DFT results

PBEsol+D3(BJ) run on (112̄0) BiNaF₄ surface (R3̄m), thickness t = 6.2 Å finished: ionization potential = 6.23 eV
LDA run on (112̄0) ordered ZnS₀.₅Se₀.₅ surface (P3m1), thickness t = 3.9 Å finished: ionization potential = 6.16 eV
GGA-PBE run on Ga3Al2P4As (R3m), (11-20) surface, 7.9 Å film finished: ionization potential = 5.45 eV
GGA-PBE run on ferroelectric LiNbO3 (R3c), (11-20) surface, 7.7 Å film finished: ionization potential = 7.31 eV
HSE run on (010) SnCu₂S₃ surface (Cc), thickness t = 5.7 Å finished: ionization potential = 5.58 eV; vs experimental value: SnCu2S3 (Cc): ionisation energy 5.18 eV (powder, photoemission yield spectroscopy)
GGA-PBEsol run on (001) rutile SnO₂ surface (P4₂/mnm), thickness t = 6.4 Å finished: ionization potential = 6.95 eV; vs experimental value: SnO2 (P42/mnm): ionisation energy 7.9 eV
GGA-PBE run on (100) SnHfO₄ surface (Cmmm), thickness t = 6.7 Å finished: ionization potential = 7.71 eV
HSE06@PBE run on (010) AlGa₃N₂P₂ surface (Cm), thickness t = 5.3 Å finished: ionization potential = 6.05 eV
vdW-DF run on (110) V₂Cd₂O₇ surface (C2/m), thickness t = 5.5 Å finished: ionization potential = 7.24 eV
LDA run on cotunnite (PbCl₂) (Pnma), (010) face, thickness t = 6.7 Å finished: ionization potential = 7.50 eV
r²SCAN run on (112̄0) wurtzite Si₀.₅Ge₀.₅ surface, 7.8 Å film with H-terminated surfaces finished: ionization potential = 4.94 eV
GGA-PBEsol run on (100) ordered AlP₀.₂As₀.₈ surface (I4̄), thickness t = 17.8 Å finished: ionization potential = 4.84 eV
PBEsol+D3(BJ) run on Bi₂Te₂S (R3̄m), atomically thin sheet, 3 layers thick finished: ionization potential = 5.10 eV
r²SCAN run on r-BN (R3m), sheet, 1 layer finished: ionization potential = 6.06 eV
GGA-PBEsol run on (001) B1 PbTe surface, thickness t = 9.6 Å finished: ionization potential = 4.55 eV; vs experimental value: PbTe (Fm-3m): ionisation energy 5 eV (sum of gap and electron affinity)
HSEsol run on HgCd2S2Se (P3m1), (11-20) surface, 4.2 Å film finished: ionization potential = 6.32 eV
GGA-PBE run on Sr2HfRuO6 (I4/m), (100) surface, 5.7 Å film finished: ionization potential = 4.05 eV
PBE+D3 run on (100) β-NaFeO2-type MgSiN₂ surface, thickness t = 13.2 Å finished: ionization potential = 4.87 eV
GGA-PBEsol run on Mo₂WS₆ (Cm), atomically thin sheet, 1L finished: ionization potential = 5.98 eV
r²SCAN run on CdGeBr₆, atomically thin sheet finished: ionization potential = 7.27 eV
BLYP run on (0001) Cu₃InO₂ surface (R3̄m), thickness t = 6.5 Å finished: ionization potential = 4.62 eV
r2SCAN+rVV10 run on SnTi₃S₈ (P3̄m1), atomically thin sheet, 1L finished: ionization potential = 6.43 eV
GGA-PBEsol run on (110) chalcopyrite GaAgTe₂ surface, thickness t = 6.7 Å finished: ionization potential = 5.26 eV
r²SCAN run on GaTlSSe, atomically thin sheet (remark: doubtful) finished: ionization potential = 5.24 eV